DFT results

Calculations on SnICl (space group Pnma) (temperature: 300, bands: hse06, carriers: holes, doping: 19) with AMSET (r2SCAN's bands fitted to HSE06's, with spin-orbit coupling) yield a ratio of POP to total scattering rate for holes in the pristine crystal at T = 300 K of 95 %, a 1/τ_POP (holes, pure crystal, 300 K) of 440.8 per ps and a Seebeck coefficient calculated with AMSET at 300 K and a hole concentration of 10¹⁹ cm⁻³ of 471 μV K⁻¹. Calculations on MgPdGa (space group Pnma) with r2SCAN meta-GGA yield a formation enthalpy of -0.6 eV/atom. Calculations on In2Sb(PO4)3 (space group P63) with r2SCAN meta-GGA yield a volume per atom of 14 A^3/atom. Calculations on Pb3O2(OH)2 (space group P-421c) with r2SCAN+rVV10 yield a volume per atom of 16 A^3/atom. Calculations on Cs2NaIrI6 (space group P-3m1) (element: Cs) with a learned potential, harmonic, on a structure that the potential relaxed and DFT didn't yield a lowest Γ-point optical phonon frequency from a machine-learned potential (negative if imaginary) of 31 1/cm, a MLIP highest zone-center phonon frequency without the non-analytical correction of 203 1/cm, a lowest cell-doubling zone-boundary phonon frequency (MLIP, imaginary modes shown as negative) of 10 1/cm, a frequency of the most unstable phonon mode with a machine-learned interatomic potential (negative, or 0 if all modes are stable) of 0 1/cm, a MLIP maximum phonon frequency of 212 1/cm and a first moment of the normalised phonon DOS from a machine-learned potential of 89 1/cm. With r2SCAN meta-GGA, we obtain for RbCuO2 (space group Cmcm) a mass density of 3.87 g/cm^3, a signed distance to the hull of all other phases (positive above) of -79 meV per atom and a cohesive energy per atom of 3.72 eV/atom. With a learned potential, which relaxed it where DFT didn't, we obtain for Zr3Ta2Al3B (space group P63/mcm) a MLIP-relaxed volume of 17.33 A^3/atom, an E_form (relaxed and evaluated with an ML potential) of -0.489 eV/atom and an energy above hull after MLIP-only relaxation of 53 meV per atom. Calculations on Tl2Ga2Sb2O7 (space group P-3m1) with r2SCAN meta-GGA yield a magnetic moment of 0.0 μ_B/atom. With PBEsol, Reuss's bound at 300 K, we obtain for otavite (CdCO3) a Reuss lower bound on the bulk modulus at T = 300 K from GGA-PBEsol of 91.2 GPa. When CdCO3 (R-3c) is measured, the bulk modulus is 97 GPa (calcite structure, powder, 300 K, high-pressure energy-dispersive XRD). Calculations on beta-SrBr2 with r2SCAN, of the electrons alone yield a linear birefringence of 0.000 and a refractive index of 1.770. With HSE06 hybrid DFT, we obtain for YAlS3 (space group Ama2) a theoretical band gap Eg of 3.3 eV. Calculations on Rb2HfBr6 (space group P63mc) with HSE06 hybrid DFT yield a theoretical band gap Eg of 4.3 eV.